Calculated properties

| formula | symmetry | case | functional | remark | result | lab value |
|---|---|---|---|---|---|---|
| rhombohedral TlLi2AsI6 | R-3, rhombohedral | -1% uniaxial strain along [0001] | r2SCAN | - | strain-induced change in total energy 0.148 meV atom⁻¹; σ_uniaxial (tensile > 0) -0.129 GPa | - |
| tetragonal Al2Co3V | P4/mmm, tetragonal | +2.4% uniaxial strain along [001], other dimensions held | HISS | doubtful | strain-induced change in total energy 1.462 meV atom⁻¹; σ_uniaxial (tensile > 0) 2.477 GPa | - |
| rhombohedral CdSnS2 | R-3m, rhombohedral | - | r2SCAN | without LO-TO splitting | highest optical phonon frequency at Γ 245 cm⁻¹ | - |
| MoP2 | C2/m | +3% biaxial strain in the (001) plane | LDA (VWN) | - | DOS near E_F (about ±0.2 eV) 0.337 states/eV per atom | - |
| rhombohedral Ca2SbBr | R-3m, rhombohedral | - | PBEsol | - | bulk modulus 28 GPa | - |
| vacancy-ordered double perovskite rubidium hexachlorotitanate | Fm-3m, cubic | - | BLYP | - | V/N 31.8 A^3/atom | volume 27.13 Å³/atom (diffraction) |
| tetragonal CoRuY4 | I422, tetragonal | - | HSE03 | - | frequency of the lowest Γ-point optical mode (negative values denote imaginary frequencies) 60.51 cm⁻¹ | - |
| cubic Pd2HfMg | Fm-3m, cubic | - | optB88-vdW | - | frequency of the lowest Γ-point optical mode (negative values denote imaginary frequencies) 105.8 cm⁻¹ | - |
| hexagonal W3N | P6_322, hexagonal | - | MACE-MPA-0 (machine-learned potential) | - | V/N 13.6 A^3/atom | - |
| V2MnIr2Ru | I4mm | - | r2SCAN | doubtful: it relaxed to a cell whose proportions differ from the given one's by over 8% | bulk modulus 239 GPa | - |
| rhombohedral PdMg2Sr | R3m, rhombohedral | - | SevenNet-l3i5 (machine-learned potential) | - | elastic stiffness coefficient c44 12.86 GPa; Poisson's ratio (Hill) 0.309; longitudinal sound velocity v_l (polycrystalline) 3.791 km/s; polycrystalline shear wave velocity 1.993 km/s; Debye temperature Θ_D from the average sound velocity 220.2 K | - |
| trigonal PdKNaC2 | P3m1, trigonal | - | r2SCAN | without LO-TO splitting | highest optical phonon frequency at Γ 1871 cm⁻¹ | - |
| LiTaRuSi | F-43m | - | PET-MAD-S 1.6+D3(BJ) (machine-learned potential) | - | bulk modulus 194 GPa | - |
| Mg7ZnGe4 | P-43m | - | r2SCAN | - | D_calc 3.470 g/cm^3; average distance from each atom to its closest neighbor 2.723 Å; lattice constant a 6.314 Å; average distance from Mg to its 4 nearest neighbors 2.739 Å; average distance from Zn to its 4 nearest neighbors 2.700 Å | - |
| AlInS2Se | Cc | - | r2SCAN | - | static relative permittivity 7.5 | - |
| monoclinic Ti2N2O | C2/m, monoclinic | - | HSE06 | - | average distance from Ti to its 6 nearest neighbors 2.034 Å | - |
| tetragonal Cu4Zn2Ca | I4/mmm, tetragonal | - | PET-OMAD-S (machine-learned potential) | - | formation energy per atom -0.13 eV atom⁻¹ | - |
| rutile SnO2 | P42/mnm | +1.2% biaxial strain in the (110) plane | r2SCAN | - | strain-induced change in total energy 5.751 meV atom⁻¹; avg. in-plane stress (+ = tension) 6.190 GPa | - |
| Cs2CoRhS4 | Imm2 | - | optB86b-vdW | - | DOS near E_F (about ±0.4 eV) 0.685 states/eV per atom; spin polarisation in the vicinity of the Fermi level -22.45 %; maximum site-projected spin moment 1.082 μB | - |
| tetragonal AgAuCaGe2 | I-4m2, tetragonal | - | r2SCAN | without LO-TO splitting | highest optical phonon frequency at Γ 253 cm⁻¹ | - |
| Nb4MoC2N3 | P-6m2 | - | PBEsol | - | theoretical energy gap 0.00 eV | - |
| tetragonal Al4ScSb5 | I-4, tetragonal | - | B1WC | - | V/N 30.1 A^3/atom | - |
| orthorhombic Pt2NiNb | Pmmn, orthorhombic | - | HSEsol | - | DOS near E_F (about ±0.2 eV) 0.350 states/eV per atom | - |
| PoCl | C2/m | +2.25% biaxial strain in the (001) plane | r2SCAN+rVV10 | - | strain-induced change in total energy 5.654 meV atom⁻¹; avg. in-plane stress (+ = tension) 1.214 GPa | - |
| tetragonal Al2Cu5Au | I4/mmm, tetragonal | - | MACE-MPA-0 (machine-learned potential) | without LO-TO splitting | highest optical phonon frequency at Γ 296 cm⁻¹ | - |
| monoclinic AgCdPt3 | P2/m, monoclinic | - | HSE06 | - | formation energy per atom -0.18 eV atom⁻¹ | - |
| tetragonal Ni2YSi2 | I4/mmm, tetragonal | - | HSE06 | - | frequency of the lowest Γ-point optical mode (negative values denote imaginary frequencies) 136.2 cm⁻¹ | - |
| tetragonal Pt2FeCo | I-4m2, tetragonal | - | TM | not the ground state | DOS near E_F (about ±0.2 eV) 0.693 states/eV per atom; mean magnitude of the group velocity on the Fermi surface 3.314 10⁵ m/s; spin polarisation in the vicinity of the Fermi level -8.61 %; maximum site-projected spin moment 2.935 μB | - |
| tetragonal CdGeSe2 | P4/mmm, tetragonal | - | vdW-DF2 | without LO-TO splitting | highest optical phonon frequency at Γ 116 cm⁻¹ | - |
| BaCu2Si | Pmmn | - | r2SCAN+rVV10 | - | DOS near E_F (about ±0.2 eV) 0.314 states/eV per atom | - |
| AuS2I | C2221 | - | r2SCAN+D3(BJ) | - | V/N 28.8 A^3/atom | - |
| MnCu | P4/mmm | - | PBEsol | - | D_calc 8.381 g/cm^3; average distance from each atom to its closest neighbor 2.483 Å; lattice constant a 2.483 Å; unit-cell edge length c 3.809 Å; avg. NN distance at the Cu site (12 neighbors) 2.554 Å | - |